DFT results

| compound | space group | case | theory | result | experiment |
|---|---|---|---|---|---|
| calcite-type CdCO3 | - | - | DFT-r2SCAN | unit-cell parameter a 4.964 angstrom; c lattice constant 16.28 angstrom | a = 4.92, c = 16.296 Å (X-ray powder diffraction) |
| Cd2HgSeTe2 | P3m1 | Br substituting for Se, 1 in 4 | DFT-PBEsol | unit-cell parameter a 4.565 angstrom; c lattice constant 11.02 angstrom; avg. dopant–NN distance (4 neighbors) 2.932 angstrom; relative change in volume per atom 2.570 % | - |
| BAlAsSb | R3m, rhombohedral | - | DFT-PBEsol | unit-cell parameter a 3.837 angstrom; c lattice constant 19.29 angstrom; density ρ 4.748 g/cc; ⟨dNN⟩ 2.228 angstrom; minimum distance between any two atoms 2.087 angstrom | - |
| Mg2AlNbO6 | R3, rhombohedral | Cu atom occupying a Mg lattice site (Cu_Mg) (site 2 of 2), 1/8 substitution | DFT-PBE | unit-cell parameter a 5.091 angstrom; c lattice constant 13.98 angstrom; avg. dopant–NN distance (6 neighbors) 2.136 angstrom; relative change in volume per atom 0.058 % | - |
| hexagonal InGaO3 | P63/mmc, hexagonal | - | DFT-PBEsol | unit-cell parameter a 3.325 angstrom; c lattice constant 12.04 angstrom; density ρ 6.702 g/cc; ⟨dNN⟩ 1.990 angstrom; minimum distance between any two atoms 1.919 angstrom | a = 3.31, c = 12.039 Å (database record of J. Inorg. Nucl. Chem. 30) |
| ordered Hg0.8Zn0.2Se0.2Te0.8 | R3m, rhombohedral | - | DFT-PBEsol | unit-cell parameter a 4.490 angstrom; c lattice constant 55.00 angstrom; density ρ 7.559 g/cc; ⟨dNN⟩ 2.712 angstrom; minimum distance between any two atoms 2.630 angstrom | - |
| PbAlS2F | P4/mmm | - | DFT-PBEsol | unit-cell parameter a 4.788 angstrom; c lattice constant 3.762 angstrom | - |
| GeSi4C | P3m1, trigonal | P atom occupying a Ge lattice site (P_Ge), 1/4 substitution | DFT-r2SCAN | unit-cell parameter a 3.673 angstrom; c lattice constant 8.893 angstrom; avg. dopant–NN distance (4 neighbors) 2.052 angstrom; relative change in volume per atom -0.432 % | - |